According to hybrid DFT (HSE06), Sn3WO6 [C2/c] has a theoretical energy band gap of 2.9 eV.
At the DFT (r2SCAN) level, Na2Si2O5 [P21] (remark: without LO-TO splitting) shows a top zone-centre optical mode of 1096 1/cm.
According to hybrid DFT (HSE06), Sc2Ge2O7 [P43212] has a theoretical minimum direct band gap of 5.97 eV.
At the AMSET (on r2SCAN's bands) level, PbTh3O8 [P4/nbm] (wavelength: 248, thickness: 2000, diameter: 80, bias: 5, gap: HSE06, bands: semilocal) shows an electron mobility in the photodiode of 22.4 cm²/(V s) and a μp in the photodiode of 3.6 cm²/(V s).
At the DFT (r2SCAN) level, GaSi2As [R3m] shows a ΔHf of -0.2 eV atom⁻¹.
At the r2SCAN+U level, IrMoO4 [Cmmm] shows a bulk elastic modulus of 264 GPa.
According to hybrid DFT (HSE06), Cu3HgZn2GaSiTe8 [P-4] has a theoretical energy band gap of 0.9 eV.
According to r2SCAN+rVV10, ordered Sb2Se0.5S2.5 [Pmn21] has a bulk elastic modulus of 29 GPa.
At the Boltzmann equation in r2SCAN level, CsB2AsO6 [Pna21] (temperature: 300) shows a mean phonon Γ/ω at 300 K (r2SCAN BTE) of 10.19 %.
At the DFT (r2SCAN) level, the ScZr7Ru (2-1-13) surface [R3] shows a surface energy σ of 1.6 J m-2.
According to DFT (r2SCAN), RbTe2O6 [C2/m] has a theoretical minimum direct band gap of 1.79 eV.
At the the Bethe-Salpeter equation (on r2SCAN's bands) level, KSbO2 [C2/c] (gap: G0W0) shows a BSE binding energy of the lowest singlet exciton of 0.483 eV, an energy of the first non-dark singlet exciton relative to the lowest singlet of 345 meV and an energy of the lowest singlet exciton relative to the lowest triplet of 270.4 meV.
At the DFT (r2SCAN) level, the Mg2AlF7 (010) surface [P-1] shows a surface energy σ of 0.7 J m-2.
According to DFT (r2SCAN), MoTc2Ga [Fm-3m] (spin-orbit: if heavy) has a logarithmic average phonon frequency ω_log in r2SCAN, including any spin-orbit correction of 17.6 meV, a London magnetic penetration depth of the defect-free crystal (r2SCAN plus any SOC correction) of 50 nm, a clean-limit coherence length (r2SCAN, with any SOC correction) of 314 nm, a r2SCAN Fermi-surface spread of the superconducting gap Δk, including any spin-orbit correction of 110 %, an electron–phonon coupling constant times mean square phonon energy (r2SCAN, including any spin–orbit correction) of 191 meV² and a clean-limit depairing current density of 13 MA/cm².
According to hybrid DFT (HSE06), zinc-blende GaP [F-43m] (temperature: 300) has a HSE06 BTE lattice thermal conductivity κL in the best-conducting direction at 300 K of 106.84 W m-1 K-1, a Tr(κL)/3 of the isotope-pure crystal at 300 K from the phonon Boltzmann equation with HSE06 of 118.83 W m-1 K-1, a 4ph share of the total scattering rate of heat-carrying phonons at 300 K (HSE06 phonon BTE) of 15.1 %, a phonon mean free path at 50% cumulative lattice thermal conductivity at 300 K (BTE, HSE06) of 798.2 nm, a phonon thermal conductivity along a at 300 K from the BTE with HSE06 force constants of 106.84 W m-1 K-1 and a lattice thermal conductivity κb at 300 K from HSE06 BTE calculations of 106.84 W m-1 K-1. Experimentally, it has a thermal conductivity of 100 W/(m K) (300 K).
According to hybrid DFT (HSE06), scheelite CeGeO4 has an average volume per atom of 12 A^3/atom.